DFT results

MgGeN₂ (P3m1) by r2SCAN → theoretical band gap 0.57 eV; vs experimental value: MgGeN2 (Pna21): band gap = 4.28 eV (film, optical transmittance)